{"formula": "Pd2B", "sg": "P-3m1, trigonal", "xc": "r²SCAN", "volume per atom [A^3/atom]": 12.8, "experiment": "Pd2B (Pnnm): volume = 12.47 Å³/atom (diffraction)"}
{"formula": "rock-salt TiC", "sg": "Fm-3m, cubic", "case": "treated as non-magnetic", "xc": "r²SCAN", "volume per atom [A^3/atom]": 10.1, "experiment": "TiC (Fm-3m): volume = 10.13 Å³/atom (diffraction)"}
{"formula": "Zn8Ga15AlGe8N32", "sg": "I-4, tetragonal", "xc": "r2SCANh", "volume per atom [A^3/atom]": 11.2}
{"formula": "Sr3Ge2Se7", "sg": "P21/c", "xc": "r2SCAN+rVV10", "volume per atom [A^3/atom]": 27.6}
{"formula": "CsCl-type MgO", "xc": "r2SCAN+rVV10", "volume per atom [A^3/atom]": 9.0, "experiment": "MgO (Fm-3m): volume = 9.35 Å³/atom (300 K, diffraction)"}
{"formula": "Sr7MgHg8S16", "sg": "P-1", "xc": "HSEsol", "volume per atom [A^3/atom]": 28.9}
{"formula": "Rh6CuIn3Ga2", "sg": "Cmmm, orthorhombic", "xc": "r²SCAN", "volume per atom [A^3/atom]": 14.9}
{"formula": "Zr27Ti26C54As", "sg": "P-1", "xc": "r²SCAN", "volume per atom [A^3/atom]": 11.6}